Computed values

[LDA] CaCdGe (P-62m): volume = 21.5 Å³ per atom
[rev-vdW-DF2] Sn3TiS4Se4 (P-3m1): volume = 23.7 Å³ per atom
[SCAN] cassiterite (O2Sn): volume = 12.1 Å³ per atom [experiment: volume 11.92 Å³/atom (diffraction)]
[PBE] CoPd (P-6m2): volume = 13.4 Å³ per atom